DFT (PBEsol) gives orthorhombic Hg3Se2Te (Imm2) an E_f of -0.18 eV/atom.

DFT (PBEsol) gives monoclinic Ta3TiC2 (Pm) an E_f of -0.66 eV/atom.

optB88-vdW predicts that trigonal SrCd2F6 (P-31m) has an E_f of -2.90 eV/atom.

optB88-vdW gives tetragonal Ca4La4IrRu (I4/mmm) an E_f of -0.22 eV/atom.

TPSS gives Al2In2PAsSb2 (Fmm2) (remark: doubtful: it includes the strain energy of another functional's geometry) an E_f of -0.19 eV/atom.

r2SCAN+D3(BJ)-ATM gives orthorhombic Sc6Pd3LiAg2 (Immm) an E_f of -0.55 eV/atom.

PET-MAD-S 1.6 (machine-learned potential) predicts that trigonal Zr6N (P-31m) has an E_f of -0.60 eV/atom.

vdW-DF2 predicts that monoclinic In2AlGaSe4 (C2) (remark: doubtful: this method may have relaxed the cell to another structure than the given one) has an E_f of -0.67 eV/atom.

r2SCAN+D3(BJ) predicts that tetragonal BaZn2Sb (P4mm) has an E_f of -0.27 eV/atom.

DFT-LDA gives MgPb3S2Se2 (R3m) (remark: doubtful: it includes the strain energy of another functional's geometry) an E_f of -0.75 eV/atom.

DFT (PBEsol) gives W3Co (Pm-3n) an E_f of 0.13 eV/atom.

r2SCAN+D4 gives orthorhombic MgCd2ZnSe4 (Amm2) (remark: doubtful: it includes the strain energy of another functional's geometry) an E_f of -0.93 eV/atom.

r2SCAN+SOC predicts that monoclinic Ta2Ti4CN2 (C2) has an E_f of -1.11 eV/atom.

DFT-LDA predicts that rhombohedral InGaAl2O6 (R-3) (remark: doubtful: it includes the strain energy of another functional's geometry) has an E_f of -2.53 eV/atom.

DFT-LDA gives tetragonal RbNaAl2Si2 (P4mm) (remark: doubtful: it includes the strain energy of another functional's geometry) an E_f of -0.09 eV/atom.

r2SCAN meta-GGA gives triclinic GaPOSe3 (P1) an E_f of -0.76 eV/atom.

DFT (PBEsol) gives Ga3Al2P2N3 (R3m) an E_f of -0.44 eV/atom.

DFT-LDA gives MgB2GeO6 (R-3) an E_f of -2.64 eV/atom.

r2SCAN meta-GGA predicts that zinc-blende SiGe (F-43m) has an E_f of 0.02 eV/atom.

PET-OMAD-S (machine-learned potential) gives tetragonal zinc titanium nitride (I-42d) an E_f of -0.98 eV/atom.

HSE06 hybrid DFT predicts that Au3AgCu2 (P4/mmm) has an E_f of -0.08 eV/atom.

HSE06 hybrid DFT gives Rb2CuAuO4 (Amm2) an E_f of -0.82 eV/atom.

DFT-LDA predicts that PNO (I212121) (remark: doubtful: it includes the strain energy of another functional's geometry) has an E_f of -1.41 eV/atom. Experimentally, PNO (alloy, I-42d) has a formation enthalpy of -371.7 kJ/mol (298 K, high-temperature solution calorimetry in sodium molybdate melt).

DFT (PBEsol) gives trigonal Na2ThP2 (P-3m1) an E_f of -0.83 eV/atom.